When tetragonal MgCdGe2P4 (space group I-4) is calculated with r²SCAN, the volume is 22.2 Å³/atom. We ran BEEF-vdW on Hg3ZnSeTe3 (space group Pm) and found that its volume is 34.6 Å³/atom. When orthorhombic BaAl2Se4 (space group Ama2) is calculated with PBEsol, the volume is 29.4 Å³/atom. We ran PBEsol on monoclinic SrCaSn4Se6 (space group C2/m) and found that its volume is 27.0 Å³/atom. When tetragonal ZnCdSn2Sb4 (space group I-4) is calculated with rev-vdW-DF2, the volume is 34.7 Å³/atom. When tetragonal CsCaP (space group P4/nmm) (ε_biax = -1% in the (001) plane) is calculated with r2SCAN+D4, the volume is 34.2 Å³/atom. When tetragonal Mg4IrCu (space group I422) (pressurized to 2.5 GPa) is calculated with PBEsol, the volume is 17.3 Å³/atom. We ran PBEsol on K2HgSnSe4 (space group I-42m) (at 4 GPa) and found that its volume is 24.5 Å³/atom. When K2HgSnSe4 (I-42m) at ambient pressure is measured, the volume is 28.27 Å³/atom (diffraction). We ran LDA on orthorhombic B3AlSb3As (space group Amm2) (pressurized to 1.5 GPa) and found that its volume is 18.5 Å³/atom. We ran SevenNet-0+D3(BJ) (machine-learned potential) on monoclinic LaNbO4 (space group P2/c) and found that its volume is 13.9 Å³/atom. When LaNbO4 (C2/c) is measured, the volume is 13.95 Å³/atom (diffraction). When Mg2Hg3Zn3Se8 (space group P3m1) is calculated with PET-OMAD-S+D3(BJ) (machine-learned potential), the volume is 24.8 Å³/atom. When rhombohedral KScTe2 (space group R-3m) is calculated with r2SCAN+D3(BJ)-ATM, the volume is 32.0 Å³/atom. When tetragonal TaGeSi (space group I4mm) is calculated with MACE-MPA-0 (machine-learned potential), the volume is 15.5 Å³/atom. We ran r2SCAN+SOC on Hf2ZrTaSi2 (space group Fmm2) and found that its volume is 18.0 Å³/atom. When cubic NbTa2 (space group Fd-3m) is calculated with vdW-DF3-opt2, the volume is 18.6 Å³/atom. When Ga7PAs6 (space group R3m) is calculated with GFN1-xTB (tight binding), the volume is 23.8 Å³/atom. We ran TM on MgCd4S2Se3 (space group R3m) (-4.5% uniaxial strain along [0001]) and found that its volume is 26.1 Å³/atom. We ran PBEsol on CaPd2Pt2Ag (space group Imm2) and found that its volume is 17.3 Å³/atom. We ran MS-PBEl on hexagonal BaTiAs2 (space group P6_3/mmc) and found that its volume is 24.8 Å³/atom. When BaMnGe (space group P4/nmm) is calculated with WC, the volume is 27.2 Å³/atom. Measurements on it find a volume of 26.93 Å³/atom (diffraction). When HfZr2N (space group C2) (+1% uniaxial strain along [100]) is calculated with MS-PBEl, the volume is 18.0 Å³/atom. When tetragonal Ti4NiAl (space group I422) is calculated with PBEsol, the volume is 15.5 Å³/atom. We ran r2SCAN+rVV10 on tetragonal AgCu8 (space group I4/mmm) and found that its volume is 11.9 Å³/atom. We ran PET-MAD-S 1.6 (machine-learned potential) on rhombohedral CdZn3S4 (space group R3m) and found that its volume is 20.9 Å³/atom. When orthorhombic VCo2 (space group Immm) is calculated with MACE-MPA-0 (machine-learned potential), the volume is 11.2 Å³/atom. When orthorhombic Pb2SeTe (space group Pmm2) is calculated with HISS, the volume is 32.3 Å³/atom. We ran HSE06 on monoclinic Mg4HgZnO6 (space group C2/m) and found that its volume is 10.2 Å³/atom. We ran HSE06 on triclinic MgGaAlSeS2Te (space group P1) and found that its volume is 25.7 Å³/atom. When monoclinic Ca2MgSe3 (space group Cc) is calculated with PBEsol, the volume is 31.4 Å³/atom. We ran HSE06 on tetragonal YRh2Sn (space group I4/mmm) and found that its volume is 17.8 Å³/atom. We ran HSE06+D3(BJ) on trigonal ZrPb2S5Se (space group P3m1) and found that its volume is 22.9 Å³/atom. We ran LAK on monoclinic Sc2Se3 (space group P2_1/m) and found that its volume is 25.6 Å³/atom.